Calculated properties

HfSn3SSe7 in P3m1, #156, (0001) in-plane biaxial strain of -1.2% by HLE17 -> calculated electronic band gap 0.73 eV
MoPAs in Cmc21, #36, (001) in-plane biaxial strain of -1.5% by LDA -> calculated electronic band gap 0.00 eV
Mg3HfZr2Ir3Al3 in Imm2, #44 by evGW0@r²SCAN -> calculated electronic band gap 1.56 eV
MgB2C2 in Pnnm, #58, at a pressure of 10 GPa by DSH -> calculated electronic band gap 2.05 eV
RbK2P in Fm-3m by HSEsol -> calculated electronic band gap 1.58 eV
SrCuTeF in P4/nmm, #129, under uniaxial strain of -1.2% in the [100] direction by HSE06 -> calculated electronic band gap 2.54 eV
InAl6P4Sb3 in Cm, #8 by HSE06 -> calculated electronic band gap 0.90 eV
NaLiCdO2 in P3m1, #156 by r²SCANh -> calculated electronic band gap 2.26 eV
SnGeSi2O8 in Immm, #71 by r2SCAN -> calculated electronic band gap 3.42 eV
AuAg2Zn in I-4m2, #119 by HSEsol -> calculated electronic band gap 0.00 eV
Al2Si2S3O3 in P1, #1 by HSE06 -> calculated electronic band gap 3.51 eV
SnMoSe4 in Cm, #8 by r2SCAN -> calculated electronic band gap 0.00 eV
TlZnInCl6 in P312, #149 by HSE06 -> calculated electronic band gap 4.47 eV
SrAu2GeS2Se2 in C2, #5 by HSE06 (remark: doubtful: it relaxed to a cell whose proportions differ from the given one's by over 8%) -> calculated electronic band gap 2.18 eV
Sc2Ru3Sn in Cmmm, #65 by PBEsol+DMFT -> calculated electronic band gap 0.00 eV
Cs3KH4 in Pm-3m by rev-vdW-DF2 -> calculated electronic band gap 1.08 eV
KO2F2 in C2/m, #12 by HSE06 -> calculated electronic band gap 0.00 eV
PdPtNi2GeSi in P4mm, -1.6% uniaxial strain along [110] by HSE06 -> calculated electronic band gap 0.00 eV
NbRuIrCo in Pmmm, #47, at a pressure of 4.5 GPa by HSE06 -> calculated electronic band gap 0.00 eV
SnGe3S4 in Pm, #6, (001) in-plane biaxial strain of -2.4% by GW (G0W0@HSE06) -> calculated electronic band gap 1.10 eV; vs experiment: Ge0.75Sn0.25S (Pnma): band gap = 1.4 eV (nanostructure, diffuse reflectance)
NaAuF4 (sodium tetrafluoroaurate) in C2/m, #12 by PBE0 -> calculated electronic band gap 5.01 eV
Ra2LaSbO6 in R-3, #148 by optB88-vdW -> calculated electronic band gap 3.72 eV
SnPbGe2Si8 in P1, #1, (010) biaxial strain, ε∥ = +2.4%, ε⊥ = 0 by SCAN -> calculated electronic band gap 0.35 eV
Be2SSe in P-4m2, +2% biaxial strain in the (100) plane, other dimensions held by PBEsol0 -> calculated electronic band gap 3.98 eV